Crystal  Space group  System  Method  Remark  Theoretical minimum direct energy gap [eV]  expt.
GaB$_{2}$N$_{2}$P  P3m1  at 5 GPa  GW (G0W0@PBE)  -  2.527  -
AlInGa2O6  R3  -  DFT-HSE06  -  4.625  -
MgZnO$_{2}$  Cm  -0.75% uniaxial strain along [100]  PBE0@PBE  -  4.320  MgZnO2 (alloy, P63mc): band gap = 4.5 eV (film)
YIn$_{2}$AlO$_{6}$  R3  +1.6% uniaxial strain along [0001]  DFT-PBE  -  2.446  -
MgZn2O3  P-3m1  at 6 GPa  HSEsol  -  3.614  MgZn2O3 (alloy, P63mc): band gap = 3.99 eV (film, optical transmission)
rock salt NaF  Fm$\bar{3}$m  +2% biaxial strain in the (001) plane  DFT-PBE  -  5.868  unstrained NaF (NaCl structure, Fm-3m): band gap = 11.6 eV
WMoS3Te  P3m1  -1.5% biaxial strain in the (0001) plane  HSE06@PBE  -  1.750  -
Li$_{4}$NaF$_{5}$  I4/mmm  +2.25% shear strain between [001] and [100]  vdW-DF-cx  -  7.689  -
InAl$_{2}$P$_{3}$  P3m1  +2% uniaxial strain along [1-100]  GW (G0W0@PBE)  -  2.292  -
SnGeSSe$_{3}$  P3m1  -  DFT-HSE06  -  1.143  -
Pd3Nb2Se8  Pbam  at 1.5 GPa  HSE06@PBE  -  0.981  -
Be2ZnF6  C222  +0.8% biaxial strain in the (001) plane  HSE06@PBE  -  8.440  -
BaSrTi$_{2}$O$_{6}$  Amm2  on the lattice of BaSrZr2O6  DFT-PBEsol  -  2.768  BaSrTi2O6 (alloy, Pm-3m): smallest direct gap = 3.96 eV (film, optical transmittance)
Na4Cl3Br  I4/mmm  +1.5% biaxial strain in the (100) plane, other dimensions held  HSE06@PBE  -  5.801  -
In$_{3}$AlN$_{4}$  Cm  +1.5% biaxial strain in the (001) plane, other dimensions held  TPSS  -  0.165  -
W$_{4}$SSe$_{7}$  P3m1  +3.6% uniaxial strain along [1-100], other dimensions held  PBE+D3(BJ)  -  0.889  -
Ba$_{3}$Ti$_{2}$SnO$_{9}$  Cmmm  +3.38% shear strain between [010] and [100]  PBE+U  -  2.709  -
tetragonal HfO$_{2}$  -  at 15 GPa  HSE06@PBE  -  6.587  HfO2 (monoclinic, P21/c) at ambient pressure: smallest direct gap = 5.61 eV (powder, 300 K, diffuse reflectance)
Ca$_{2}$Mg$_{4}$PBi$_{3}$  P3m1  -  DFT-HSE06  -  1.051  -
MgGeTe$_{3}$  Pm  -2.4% biaxial strain in the (001) plane  PBE0  doubtful: the step to a band edge, which was taken from another method's bands, may not hold here  1.477  -
InAlPAs  P3m1  +4.5% uniaxial strain along [11-20], other dimensions held  HSE06@PBE  -  0.994  -
monoclinic H$_{2}$CdO$_{2}$  -  -1% uniaxial strain along [100]  DFT (LDA)  -  1.615  -
lonsdaleite Si  -  +0.5% uniaxial strain along [1-100]  GW (G0W0@PBE)  -  1.575  unstrained Si (Fd-3m): smallest direct gap = 3.4 eV (300 K)
SnSiO$_{4}$  C2  -1% uniaxial strain along [100]  HSE06@PBE  -  4.668  -